Task: estimate the r²SCAN+rVV10 result for Cu2SnTaTe5 (P2/c).
Answer: E_f -0.2 eV atom⁻¹

Q: What does r²SCAN+rVV10 give for Bi4Te5 (P-3m1, trigonal)?
A: The E_f is -0.2 eV atom⁻¹.
Experimentally, it has a formation enthalpy of -149.2 kJ/mol (powder, 298 K, EMF of concentration cells).

Q: What does r2SCAN meta-GGA give for Sr3O2 (P-3m1, trigonal)?
A: The E_f is -2.2 eV atom⁻¹.

Task: estimate the r²SCAN+rVV10 result for Ta2PdO7 (P21/c, monoclinic).
Answer: E_f -2.3 eV atom⁻¹

Task: estimate the r2SCAN meta-GGA result for Lu2CdS4 (I-42d).
Answer: E_f -1.8 eV atom⁻¹

Task: estimate the r²SCAN+U result for CuNdO3 (Imma, orthorhombic).
Answer: E_f -2.2 eV atom⁻¹

Q: What does r2SCAN meta-GGA give for CoMg2H7 (Fm-3m, cubic)?
A: The E_f is -0.1 eV atom⁻¹.

Task: estimate the r2SCAN meta-GGA result for Ca3Ga3As4 (P2/m).
Answer: E_f -0.9 eV atom⁻¹

Q: What does r2SCAN meta-GGA give for PtF2 (P21/c)?
A: The E_f is -0.9 eV atom⁻¹.

Q: What does r²SCAN+rVV10 give for BiZn2RhO5 (Cmmm)?
A: The E_f is -1.3 eV atom⁻¹.

Task: estimate the r²SCAN+rVV10 result for SnTi6Pb5O18 (C2/m, monoclinic).
Answer: E_f -2.6 eV atom⁻¹

Q: What does r²SCAN+U give for Co2GeO5 (C2/c)?
A: The E_f is -1.4 eV atom⁻¹.

Q: What does DFT (PBEsol) give for Fe2LaGe2 (I4/mmm, tetragonal)?
A: The E_f is -0.5 eV atom⁻¹.

Task: estimate the r²SCAN+U result for CoCuB2O5 (P21/c, monoclinic).
Answer: E_f -1.9 eV atom⁻¹

Task: estimate the r2SCAN meta-GGA result for GaScO2 (P21/c, monoclinic).
Answer: E_f -2.8 eV atom⁻¹

Q: What does r²SCAN+rVV10 give for MoCdTe2 (C2/m, monoclinic)?
A: The E_f is -0.3 eV atom⁻¹.